Calculated properties

[DFT-PBE] Al2AsGaP2 in Imm2, (010) slab, 17.8 Å thick layer: surface energy σ = 0.9 J m-2
[PET-OMat-S (machine-learned potential)] AlAs3I3Li3Sc2 in P31m: mean atomic volume = 25 A^3/atom
[DFT-PBEsol] NiAs-type ZrTe in P63/mmc, (11-20) surface, 7.4 Å film: surface energy σ = 1.0 J m-2
[PBE+D3(BJ)] TiBr3 in R-3: formation energy = -1.4 eV atom⁻¹; vs expt.: formation enthalpy = -131.5 kcal/mol (BiI3 type, 298 K)
[DFT (r2SCAN)] ordered Al0.5Ga0.5Te0.5Se0.5, 2D sheet (remark: doubtful): conduction band minimum below the vacuum level = 3.6 eV
[DFT-PBE] ordered Sn0.1Ge0.9 in R3m, indium atom occupying a tin lattice site, 1 out of 4 (remark: doubtful: it includes the strain energy of another functional's geometry): ΔE_sub = 0.2 eV
[DFT-PBE] ordered Hf0.5Ti0.5O2 in P21/m, (010) slab, 7.7 Å thick layer: E_vac − E_VBM = 7.4 eV
[DFT-PBEsol] PbSSeSn in R3m: mean atomic volume = 26 A^3/atom
[DFT-PBEsol] fcc Ag, substitutional platinum impurity, 1 out of 27 (remark: doubtful): DOS near EF (about ±0.4 eV) = 0.238 states/eV per atom
[PBE0@PBE] ordered Cd0.6Zn0.4S in Cm, magnesium atom occupying a cadmium lattice site (site 2 of 3), 1 out of 9: calculated largest Eg near the Fermi energy = 3.118 eV, calculated energy gap between occupied and unoccupied states = 3.118 eV
[PBEsol+D3(BJ)] InGaSe2 in R3m, sheet, 2 layers: calculated Eg^dir = 0.991 eV
[WC] ordered WGe0.5Si1.5 in P2/m, antimony atom occupying a germanium lattice site, 1 out of 4: DOS near EF (about ±0.4 eV) = 0.190 states/eV per atom
[DFT-PBE] half-Heusler MnPtSb: unit-cell edge length a = 6.231 Å, mass density = 10.21 g cm⁻³, mean NN distance = 2.698 Å, shortest nearest-neighbor distance = 2.698 Å; vs expt.: a = 6.201 Å, density = 10.38 g/cm³ (C1b, slowly cooled from 850 C, ordered)
[r²SCAN+D3(BJ)] AsGa3N2 in Cmc21, neutral gallium self-interstitial, periodic cell with 36 atoms: calculated largest Eg near the Fermi energy = 1.123 eV, calculated energy gap between occupied and unoccupied states = 0.000 eV
[DFT-PBEsol] Cs2Hg3S4 in Ibam: unit-cell edge length a = 6.296 Å, length of lattice vector b = 11.56 Å, unit cell dimension c = 14.19 Å; vs expt.: a = 6.278, b = 11.601, c = 14.431 Å (293 K, diffraction, on the paper's own axes)
[DFT-PBEsol] CoPd in R-3m: unit-cell edge length a = 2.638 Å, unit cell dimension c = 12.67 Å, mass density = 10.79 g cm⁻³, mean NN distance = 2.603 Å, average nearest-neighbor distance around Pd (CN = 12) = 2.621 Å
[SevenNet-l3i5 (machine-learned potential)] 2H-Se2Ta, neutral selenium vacancy, 24-atom supercell, Ta-rich conditions (remark: doubtful: it includes the strain energy of another functional's geometry): defect formation enthalpy ΔHf = 1.2 eV
[DFT-PBEsol] Al5As4InPSb in Cm: formation energy = -0.3 eV atom⁻¹
[HSE06@PBE] AlN in Fm-3m: calculated Eg^dir = 7.249 eV; vs expt.: AlN (F-43m): smallest direct gap = 5.93 eV (film, spectroscopic ellipsometry)
[PBEsol+D3(BJ)] AlIn2P3 in Cc, (010) slab, 10.5 Å thick layer: calculated bandgap energy = 1.4 eV
[DFT (LDA)] RuNiCu3 in I4mm, (110) surface, 3.6 Å film: DOS near EF (about ±0.2 eV) = 1.280 states/eV per atom, spin polarization near EF = -12.72 %, largest single-site spin moment (m_max) = 0.440 μB
[DFT-PBE] AgAl in R-3m, (10-11) slab, 5.1 Å thick layer: mean NN distance = 2.675 Å, slab thickness between the outermost nuclei = 4.002 Å, shortest nearest-neighbor distance = 2.656 Å
[HSE06@PBE] ordered Sn0.5Ge0.5O2 in I-4m2, (100) slab, 5.9 Å thick layer: E_vac − E_VBM = 7.7 eV
[PBE+D3(BJ)] Ba2SrSn3O9 in P-3m1: mixing enthalpy with respect to Pm-3m BaSnO3 and Pm-3m SrSnO3 = 2.155 meV/atom